Simulation summary

Within GGA-PBEsol, LaAg3Al [No. 107] is found to have a formation enthalpy of -0.2 eV atom⁻¹. The (1 0 0) facet of ZrCu2Si2 [No. 139] (thickness t = 11.2 Å) was studied in HSE, where its N(E) within ~0.2 eV of EF equals 0.356 states/eV per atom. A neutral Ba vacancy defect in Ba2CaCr2O6 [No. 139] (44-site supercell) was studied in vdW-DF-cx, where its net spin magnetisation per cell equals 22 μB and its maximum atom-resolved spin moment equals 2.619 μB. A neutral Al vacancy (site 4 of 4) in InGaAl4As6 [P3m1] (48-atom cell) was studied in LDA (remark: doubtful: the moment doesn't fit the electron count, so bands are partly filled on this k-mesh), where its net spin magnetisation per cell equals 0.777 μB and its maximum atom-resolved spin moment equals 0.156 μB. Within HSE, Te replacing vanadium in alpha-Cu3V2O8 (site fraction 1/4) is found to have a theoretical max. energy gap near EF of 2.114 eV, a theoretical energy of the lowest unoccupied state relative to the highest occupied state of 0.332 eV, a net spin magnetisation per cell of 5 μB and a maximum atom-resolved spin moment of 0.741 μB. When undoped Cu3V2O8 (P-1) is measured, the band gap is 2.18 eV (powder, diffuse reflectance). The (0 0 1) facet of perovskite SrIrO3 [No. 62] (thickness t = 11.0 Å) was studied in r²SCAN, where its ionization potential equals 5.1 eV. Within HSE, the (1 0 0) facet of Co2Pt [No. 62] (thickness t = 7.7 Å) is found to have a theoretical energy gap of 0.0 eV. The (1 1 0) facet of Ru2CoCuAl4 [No. 99] (thickness t = 8.4 Å) was studied in HSE, where its theoretical energy gap equals 0.0 eV. Sr8Ir4CoPt3 [No. 160] was studied in SevenNet-l3i5 (machine-learned potential), where its formation enthalpy equals -0.4 eV atom⁻¹. Within HSE, a (001)-cut slab of NiAu (approx. thickness 14 Å, Ag instead of the outermost Au) is found to have a theoretical energy gap of 0.0 eV. The (10-10) surface of MoCo5 [P-62m] (3.8 Å film) was studied in vdW-DF2, where its N(E) within ~0.2 eV of EF equals 1.778 states/eV per atom, its spin polarization near the Fermi level equals -39.64 % and its maximum atom-resolved spin moment equals 1.374 μB. The (0 1 0) facet of CrRh2 [No. 63] (thickness t = 13.7 Å) was studied in r2SCAN+rVV10, where its γ_surf equals 3.4 J/m^2. Within GGA-PBEsol, Co substituting for Ni in Sc4IrNiCu2 [R-3m] (1 in 4) is found to have a N(E) within ~0.4 eV of EF of 0.672 states/eV per atom. Vanadium replacing Ir in L12 TiIr3 [No. 221] (site fraction 1/24) was studied in r²SCAN, where its energy of substitution equals 0.4 eV. Within r²SCAN, the (1 1 0) facet of NbMo8 [No. 139] (thickness t = 20.0 Å) is found to have a γ_surf of 3.1 J/m^2. The (10-10) facet of AgAl5 [No. 164] (thickness t = 12.4 Å) was studied in r²SCAN, where its theoretical energy gap equals 0.0 eV. Y replacing Cr in Cr2GaC MAX phase (site fraction 1/16) was studied in AM05 (remark: doubtful: it includes the strain energy of another functional's geometry), where its energy of substitution equals 2.4 eV. Within vdW-DF3-opt1, a neutral Hf-on-Pt antisite defect in HfPtGe [No. 62] (supercell size: 24 atoms, reference: pure elements) (remark: doubtful: it includes the strain energy of another functional's geometry) is found to have a defect formation enthalpy ΔHf of 1.8 eV. Within r²SCAN, the (001) surface of Hf5CN4 [I4/mmm] (11.3 Å film) is found to have a N(E) within ~0.2 eV of EF of 0.325 states/eV per atom. TaAg4 [I4/m] was studied in r²SCAN, where its formation enthalpy equals 0.4 eV atom⁻¹. The (0001) facet of YBiO3 [No. 148] (thickness t = 9.8 Å) was studied in rSCAN, where its electron affinity equals 3.3 eV. Within HISS, MgAc2O4 [No. 139] is found to have a theoretical energy gap of 4.5 eV. Ca2Ag3In2 [No. 12] was studied in GGA-PBEsol, where its volume equals 23 Å^3/atom. A neutral Mo vacancy defect in WMo2Al [No. 131] (32-site supercell) was studied in r²SCAN, where its N(E) within ~0.4 eV of EF equals 0.501 states/eV per atom.